compound; symmetry; case; observed; theory; remark; result
BaCa4Te5; C2/m; (101) surface; -; r²SCAN+rVV10; -; γ_surf 0.42 J m-2
Ti23MnO48; #8; -; -; r²SCAN+U; -; mean atomic volume 11.9 Å3/atom
Rh2BeO4 (203) surface; #62; -; -; DFT (r2SCAN); -; γ_surf 1.60 J m-2
Mo16Ta2H3Te24 (001) surface; #2; -; -; DFT (r2SCAN); -; work function φ 5.01 eV
Ta18EuLi17O35N; #8; -; -; DFT (r2SCAN); -; calculated energy band gap 0.82 eV
SiO2; #167; -; SiO2 (P42/mnm): optical gap = 8.75 eV (single crystal, 290 K, optical absorption threshold); hybrid DFT (HSE06); -; calculated minimum direct band gap 7.74 eV
Ir2ZnS4 (001) surface; #62; -; -; DFT (r2SCAN); -; γ_surf 0.92 J m-2
Al2BeC2 (0001) surface; #164; -; -; DFT (r2SCAN); -; γ_surf 1.45 J m-2
LiGdHg7Cd7Te8Se8; Pm; -; -; r²SCAN+rVV10; -; "shear modulus G 12 GPa; Young's modulus of elasticity 33 GPa"
Al2CdTe4; #7; -; -; HSE06 with spin-orbit coupling where it matters, averaged at 300 K, over all directions; -; average hole effective mass (HSE06) 0.72 m₀
Re3RuNi2O12; #65; -; -; DFT (r2SCAN); -; "maximum local moment m_max 1.57 Bohr magnetons; magnetic polarization J 0.18 T; abs((N_↑ − N_↓)/(N_↑ + N_↓)) at E_F 100 %; energy of the lowest non-ferromagnetic order relative to the ferromagnetic state 18 meV per magnetic atom"
hexagonal Bi2Ge2Te5; P-3m1; -; -; the study of doping limits (r²SCAN+rVV10, against HSE06's band edges); -; "n-type Fermi-level pinning position below the conduction band edge 0.70 eV; p-type doping limit relative to the valence band maximum 0.30 eV; larger of the n-type and p-type doping limits 0.70 eV"
Nb3N2; #139; -; -; DFT (r2SCAN); -; bulk modulus 286 GPa
KAgSc2V4O14; Pc; (010) surface, slab: large; -; the study of adsorption in HSE06 (starting from r²SCAN's structures); -; HSE06 adsorption energy of OH 1.45 eV
Ta3Lu6C8; #162; -; -; DFT (r2SCAN); the magnetic order is undecided; net magnetic moment μ 0.05 μB per atom
Mo2W3Mg4N10H2; #63; -; -; r²SCAN+rVV10; -; net magnetic moment μ 0.00 μB per atom
IrNiMg; #63; -; -; DFT (r2SCAN); -; mean atomic volume 14.3 Å3/atom
NiMn3Sb3; #62; -; -; DFT (r2SCAN); -; "density 7.37 g cm⁻³; formation energy ΔE_cp relative to the most competing phases 113 meV per atom; cohesive energy of the solid 3.32 eV atom⁻¹; density of states at the Fermi level 0.50 per eV per atom"
Au2KCs3Br2; #123; -; -; r²SCAN+rVV10; -; "density 5.76 g cm⁻³; formation energy ΔE_cp relative to the most competing phases 15 meV per atom; cohesive energy of the solid 2.90 eV atom⁻¹"
MoPbBa2O6; #14; -; -; r²SCAN+rVV10; -; formation energy -2.50 eV atom⁻¹
CrTbSi (11-21) surface; #189; -; -; DFT (r2SCAN); -; γ_surf 1.41 J m-2
In6Pd4RhLi5 (110) surface; #216; -; -; DFT (r2SCAN); -; non-dissociative CH4 adsorption energy with the r2SCAN functional -0.15 eV
PbVO3Cl; Pnma; -; -; r²SCAN+rVV10; -; bulk modulus 50 GPa
Sr2Ca2CuP3O12; #82; -; -; DFT (r2SCAN); -; mean atomic volume 13.7 Å3/atom
WGdN3; #33; neutral vacancy on the N sublattice (V_N), in the nitrogen-rich limit; -; DFT (r2SCAN); -; E_f 2.14 eV
RbZn2GaSe3S; C2/c; -; -; DFT (r2SCAN); -; mean atomic volume 25.7 Å3/atom
Y2C2Te; #141; -; -; r²SCAN+rVV10; -; formation energy -0.93 eV atom⁻¹
Sr2Ge (11-20) surface; #189; -; -; DFT (r2SCAN); -; γ_surf 0.66 J m-2
ZrAs2O7; #2; interstitial He (He_i); -; DFT (r2SCAN); in a cell of 20 atoms; "binding energy of a single interstitial He atom -0.07 eV; change in cell volume induced by one extra helium atom 6.5 Å^3"
Pt2Dy2O7 pyrochlore; -; -; -; DFT (r2SCAN); -; formation energy -2.27 eV atom⁻¹
Ta2CaO6; #60; -; -; DFT (r2SCAN); -; "density 7.28 g cm⁻³; formation energy ΔE_cp relative to the most competing phases 22 meV per atom; cohesive energy of the solid 7.16 eV atom⁻¹"
SrZnMnP2O8; #2; -; -; r²SCAN+U; -; "density 4.16 g cm⁻³; formation energy ΔE_cp relative to the most competing phases 14 meV per atom"